YMoN3 in Cmcm
functional: r2SCAN
computed minimum direct band gap: 1.159 eV

trigonal AgGaTe$_2$ in P3m1, no. 156
functional: r²SCAN+rVV10
enthalpy of formation: 0.05 eV atom⁻¹
observed: AgGaTe2 (I-42d): formation enthalpy = -119.6 kJ/mol (298 K, EMF)

tetragonal Fe$_2$PtPd in P4/mmm, no. 123
functional: LDA
D(E) averaged from about 0.2 eV below to about 0.2 eV above E$_F$: 0.720 states/eV per atom
average band velocity magnitude at E$_F$: 4.147 10⁵ m/s
spin polarization near the Fermi level: -26.41 %
largest single-site spin moment (m$_{max}$): 2.701 μB

tetragonal RuNiAgAl$_2$ in I4mm, no. 107, biaxially strained by +2.25% in the (001) plane, cell otherwise fixed
functional: v2-sregTM
D(E) averaged from about 0.2 eV below to about 0.2 eV above E$_F$: 0.404 states/eV per atom

monoclinic K$_3$GaP$_2$O$_8$ in C2/m, no. 12
functional: PBEsol
lowest zone-center optical phonon frequency (negative if imaginary): 66.66 1/cm
direction-averaged optical dielectric constant: 2.842
zero-frequency electronic refractive index (directional average): 1.686

TiAlC2 in P4/mmm
functional: PBEsol
D(E) averaged from about 0.2 eV below to about 0.2 eV above E$_F$: 0.518 states/eV per atom
average band velocity magnitude at E$_F$: 4.342 10⁵ m/s
polycrystalline shear modulus in the Voigt-Reuss-Hill approximation: 110.6 GPa
isotropic Young's modulus in the Voigt–Reuss–Hill (VRH) scheme: 285.4 GPa
elastic constant C$_{11}$: 393.4 GPa
elastic constant C$_{12}$: 174.5 GPa

trigonal SnSiC in P$\bar{3}$m1, no. 164, [1$\bar{1}$00] axis strained by +3%, remaining dimensions unchanged
functional: rVV10
D(E) averaged from about 0.2 eV below to about 0.2 eV above E$_F$: 0.107 states/eV per atom

2H-WSe$_2$, +3.6% [11$\bar{2}$0]/[1$\bar{1}$00] shear strain
functional: HISS
computed minimum direct band gap: 2.118 eV
observed: unstrained WSe2 (2H, P63/mmc): smallest direct gap = 1.71 eV (77 K, A exciton transition energy, exciton binding not added)

tetradymite (Te$_2$Bi$_2$S)
functional: rVV10
volume per atom: 32.8 Å³/atom
observed: volume = 32.29 Å³/atom (diffraction)

cubic V$_4$FeW$_3$ in Im$\bar{3}$m, no. 229, +1.8% [110]/[001] shear strain
functional: r2SCAN
remark: without LO-TO splitting
highest Γ-point phonon frequency: 327 1/cm

cubic Ag$_3$Cd in Pm$\bar{3}$m, no. 221
functional: MS2
enthalpy of formation: -0.07 eV atom⁻¹

trigonal Cd$_5$ZnSTe$_5$ in P3m1, no. 156
functional: PBEsol
remark: doubtful: the gap is so narrow that the bands may be inverted
average electron effective mass: 0.06 m₀

hexagonal KBrF$_2$ in P6$_3$/mmc, no. 194
functional: PET-MAD-S 1.6 (machine-learned potential)
elastic constant C$_{11}$: 31.87 GPa
elastic constant C$_{12}$: 13.18 GPa
elastic constant C$_{13}$: 16.26 GPa
elastic constant C$_{33}$: 30.85 GPa
elastic constant C$_{44}$: -3.43 GPa

cubic LaPdSb in F$\bar{4}$3m, no. 216
functional: WC
average electron effective mass: 0.43 m₀

rhombohedral YCo$_2$Zn in R3m, no. 160
functional: PBEsol
elastic constant C$_{12}$: 80.85 GPa
elastic constant C$_{13}$: 58.86 GPa
elastic constant C$_{33}$: 132.7 GPa
elastic constant C$_{44}$: 37.54 GPa
largest single-site spin moment (m$_{max}$): 1.252 μB
Poisson's ratio (Voigt–Reuss–Hill average): 0.298

VSTe in R-3m
functional: rVV10
elastic constant C$_{13}$: 12.16 GPa
elastic constant C$_{33}$: 45.03 GPa
elastic constant C$_{44}$: 10.45 GPa
largest single-site spin moment (m$_{max}$): 1.129 μB
Poisson's ratio (Voigt–Reuss–Hill average): 0.285

hexagonal ZnMoN$_2$ in P6$_3$mc, no. 186, +1% (10$\bar{1}$0) biaxial strain
functional: HSE06
strain-induced change in total energy: 3.951 meV/atom
average of the two in-plane principal stresses (tension taken as positive): 5.992 GPa

cubic FrCsPb$_2$F$_6$ in Fm$\bar{3}$m, no. 225
functional: HSE06
cell parameter a: 9.755 Å
ρ: 6.328 g/cm3
nearest-neighbor distance averaged over all atoms: 2.641 Å
shortest Pb–neighbor distance in the first coordination shell: 2.439 Å
longest Pb bond length in the first coordination shell: 2.439 Å

PtSSe in C2/m, +1.2% biaxial strain in the (100) plane
functional: r²SCAN+D3(BJ)
cell parameter a: 11.37 Å
cell length b: 3.644 Å
c-axis lattice parameter: 6.321 Å
ρ: 7.874 g/cm3
nearest-neighbor distance averaged over all atoms: 2.432 Å
shortest Se–neighbor distance in the first coordination shell: 2.506 Å

CoNi2Pd in R-3m
functional: HSE06
computed E$_g$: 0.00 eV

tetragonal Ga$_2$AlAs$_3$ in I$\bar{4}$m2, no. 119, -1% (001) biaxial strain
functional: N12
volume per atom: 22.2 Å³/atom

Zn2Hg2SSe3 in P3m1
functional: HSE06
enthalpy of formation: -0.57 eV atom⁻¹

orthorhombic MgCdZn$_4$Se$_2$Te$_4$ in C222, no. 21, +2.4% [100]/[010] shear strain
functional: PBEsol
remark: doubtful
ε(0): 10.9

orthorhombic CdB$_2$O$_4$ in Cccm, no. 66
functional: SCAN+rVV10
average electron effective mass: 0.50 m₀